Computed values

Q: What does HSE06 give for Ag2HgSnSeS3 (Cm)?
A: The complexity factor of the holes in HSE06 is 2.1, the hole mass in HSE06, in the lightest direction is 0.29 mₑ, the hole mass in HSE06, in the heaviest direction is 4.64 mₑ, the least vertical distance from the holes' band to the next, near its edge, in HSE06 is 0.03 eV, the assured complexity factor of the holes in HSE06 is 2.1 and the assured density-of-states mass of the holes in HSE06 is 1.02 mₑ.

Q: What does r2SCAN+U give for MgFe2O4 (P4122)?
A: The net moment is 0.00 μB per atom.
Experiment gives MgFe2O4 (spinel, Fd-3m) a saturation moment per atom of 0.157 μB.

Q: What does r2SCANh give for In7Ga24ZrN32 (indium gallium zirconium nitride) (P-43m)?
A: The energy of formation is -0.51 eV per atom.

Q: What does r2SCAN, against HSE06's band edges give for N_O in InGa7O12 (indium gallium oxide) (P-1)?
A: The defect's donor level, below the conduction-band bottom is 2.46 eV, the depth of N's deepest level is 1.48 eV and the defect's acceptor level, above the valence-band top is 3.07 eV.

Q: What does HSE06 give for Ta2PdS6 (tantalum palladium sulfide) (C2/m)?
A: The calculated least direct gap is 0.66 eV and the calculated band gap with spin-orbit coupling is 0.31 eV.
Measurements on Ta2PdS6 (C2/m) find a band gap of 0.82 eV (nanostructure, 3 layers).

Q: What does r²SCAN give for neutral V_Sc in Sc2SiSe (I41/amd)?
A: The change of the net moment by a vacancy is 0.00 μB.

Task: estimate the r²SCAN result for Tc5Co2 intermetallic (R-3m).
Answer: bulk modulus 253 GPa

Task: estimate the derived from HSE06, and from the study of doping limits (r2SCAN+rVV10, against HSE06's band edges) result for InGa7Sb8 (indium gallium antimonide) (F-43m).
Answer: span between the two doping limits 1.66 eV

Task: estimate the a search for hops corrected in HSE06 (with a learned potential, which alone relaxed some or all structures) result for PbZrO3 (lead zirconium oxide) (Amm2) (remark: here with no correction for the supercell's size).
Answer: migration barrier for interstitial Cu along the easiest path, by HSE06 1.012 eV

Q: What does r²SCAN give for a dilute Cu solute in Zr6C5 (C2/m)?
A: The heat of solution of Cu is 1.77 eV, the heat of solution of Cu at saturation is 1.94 eV, the change of volume by one atom of Cu is 9.4 Å³ and the excess of the heat at saturation over that from the element is 0.16 eV.

Q: What does r2SCAN+rVV10 give for PF5 (P63/mmc)?
A: The shear modulus is 8 GPa and the Young's modulus is 19 GPa.

Task: estimate the HSE06 result for SrMg2(PO4)2 (P-3).
Answer: energy of formation -2.84 eV per atom

Q: What does HSE06 give for HgAu2GeSeS3 (Cm)?
A: The net moment is 0.00 μB per atom.

Q: What does a fit to the RPA's screening (on r2SCAN's bands) give for NaAgF4 (I4/mcm)?
A: The inverse range of the screening is 1.35 Å⁻¹.

Task: estimate the r²SCAN result for Sr2FePdO6 (R-3).
Answer: energy of formation -1.92 eV per atom

Q: What does HSEsol give for Ba2SnTe3 (barium tin telluride) (C2/c) (spin-restricted)?
A: The calculated band gap is 2.12 eV.

Q: What does r2SCAN+rVV10 give for Y5Al3 intermetallic (P63/mcm)?
A: The energy of formation is -0.33 eV per atom.

Q: What does the study of a defect (r2SCAN, against HSE06's band edges, with one trapped carrier's self-interaction removed) give for Mg on Sc's site in wolframite-type ScNbO4 (P2/c)?
A: The dopant's formation energy in mid-gap is 0.07 eV.

Task: estimate the r2SCANh result for CaZn7Sn16O40 (calcium zinc tin oxide) (Fmm2).
Answer: energy of formation -1.78 eV per atom

Task: estimate the r2SCAN+rVV10 result for ZnGa2SnAs4 (zinc gallium tin arsenide) (I-42m).
Answer: net moment 0.00 μB per atom

Q: What does r2SCAN+rVV10 give for CdC4N2H10Cl4F6 (C2/c)?
A: The bulk modulus is 17 GPa.

Task: estimate the r²SCAN result for the (10-11) surface of Ti2NbO6 (titanium niobium oxide) (P-31m).
Answer: adsorption energy of whole CH4 in r2SCAN -0.15 eV

Task: estimate the r2SCAN+rVV10 result for 2H-VS2.
Answer: net moment 0.00 μB per atom

Task: estimate the r2SCAN+rVV10 result for Li2HfSe3 (lithium hafnium selenide) (C2/m).
Answer: density 5.89 g/cm³, energy above competing phases -44 meV/atom and cohesive energy 4.53 eV/atom